InGa3N2As2 [Pm] by SevenNet-l3i5 (machine-learned potential) -> lowest ω_opt(Γ) (< 0 if imaginary) 59.54 cm⁻¹
Cd8S3Se5 [C2/m] by GGA-PBE -> computed band gap Eg 0.0 eV
Fe2BiTiO6 [R3, #146], (0001) plane strained biaxially by +3% by CHGNet 0.3.0 (machine-learned potential) -> energy difference ΔE with respect to the unstrained lattice 13.66 meV/atom, avg. in-plane stress (+ = tension) 6.018 GPa
Pb5Zn3O8 [P4mm, #99] by PBE+D3(BJ) -> computed minimum direct energy gap 0.798 eV
CuCr4FeS8 [F-43m] by BLYP -> magnetic moment 0.5 μB/atom [observed: Fe0.5Cu0.5Cr2S4 (alloy, F-43m): saturation moment per atom = 0.4571 μB (4 K, SQUID magnetometry)]
Bi2GaIn [P4/mmm, #123] by DFT-LDA -> electronic DOS in a window of about ±0.2 eV centered on the Fermi energy 0.515 states/eV per atom, mean magnitude of the group velocity on the Fermi surface 9.857 10⁵ m/s
Li2GeWO6 [R-3, #148], (10-10) plane strained biaxially by +1.2% by DFT-LDA -> mean atomic volume 10 A^3/atom
alpha-germanium, at 8 GPa by Tersoff (force field) -> mean atomic volume 21 A^3/atom [observed: Ge (Fd-3m) at ambient pressure: volume = 22.63 Å³/atom (298 K, diffraction)]
BiSb3Te6 [R3m, #160], ε_[1-100] = +2.4%, uniaxial by PBE+D3(BJ) -> energy difference ΔE with respect to the unstrained lattice 2.837 meV/atom, σ_uniaxial (tensile > 0) 1.193 GPa
ZrHf2N2 [R3m, #160] by GGA-PBE (remark: doubtful: the average over energy may be far from the value at the Fermi level itself, and can even change the other way) -> electronic DOS in a window of about ±0.2 eV centered on the Fermi energy 0.386 states/eV per atom
Pd2Pt2GeSi3 [Pm, #6], sheared by +1.5% between the [100] and [010] axes by r²SCAN -> average distance from each atom to its closest neighbor 2.437 angstrom, smallest first-neighbour distance of palladium 2.431 angstrom, longest Pd bond length in the first coordination shell 2.993 angstrom
VTiC2 [R-3m, #166] by GGA-PBE -> mean atomic volume 10 A^3/atom
B3NP2 [P3m1] by GGA-PBEsol -> hole effective mass (harmonic mean over directions) 0.308 m_0, polycrystalline shear modulus in the Voigt-Reuss-Hill approximation 153.9 GPa, isotropic Young's modulus in the Voigt–Reuss–Hill (VRH) scheme 366.8 GPa, second-order elastic constant C11 376.6 GPa, second-order elastic constant C12 121.5 GPa
graphite (carbon) [P63/mmc, #194], (0001) plane strained biaxially by +3% by GFN1-xTB (tight binding) (remark: without LO-TO splitting) -> top zone-centre optical mode 1249 cm⁻¹ [observed: unstrained C (graphite, P63/mmc): highest zone-centre phonon = 1588 cm⁻¹ (E1u infrared-active mode, infrared spectroscopy)]
Sn2CuAu [Pnnm, #58], ε_[010] = +1%, uniaxial by r²SCAN -> mean atomic volume 21 A^3/atom
Ni6SiSe2 [I4mm] by GGA-PBEsol -> electronic DOS in a window of about ±0.2 eV centered on the Fermi energy 0.559 states/eV per atom
CoSrAsO2 [P4/mmm, #123] by SCAN -> magnetic moment 0.5 μB/atom
tetragonal perovskite barium titanium oxide by GLLB-SC -> computed band gap Eg 3.8 eV [observed: band gap = 3.2 eV (undoped)]
white tin (tin), (001) plane strained biaxially by +3% by TPSS (remark: doubtful) -> energy difference ΔE with respect to the unstrained lattice 14.87 meV/atom
Mo3NbS7Se [Pm, #6], (001) plane strained biaxially by +3% by DFT-LDA -> electronic DOS in a window of about ±0.4 eV centered on the Fermi energy 0.291 states/eV per atom
zinc-blende GaAs [F-43m], -3% biaxial strain in the (001) plane by MACE-MPA-0 (machine-learned potential) (remark: without LO-TO splitting) -> top zone-centre optical mode 258 cm⁻¹ [observed: unstrained GaAs (F-43m): highest zone-centre phonon = 269.1 cm⁻¹ (polycrystal, 295 K, micro-Raman)]
Ge2Sn [Imm2, #44] by GGA-PBEsol (remark: doubtful) -> electronic DOS in a window of about ±0.2 eV centered on the Fermi energy 0.052 states/eV per atom
TaZrCaKO6 [F-43m, #216] by AM05 -> lowest ω_opt(Γ) (< 0 if imaginary) -176.9 cm⁻¹
AlBN2 [P-4m2], -1% biaxial strain in the (100) plane by PBEsol+D3 -> energy difference ΔE with respect to the unstrained lattice 3.594 meV/atom, avg. in-plane stress (+ = tension) -7.159 GPa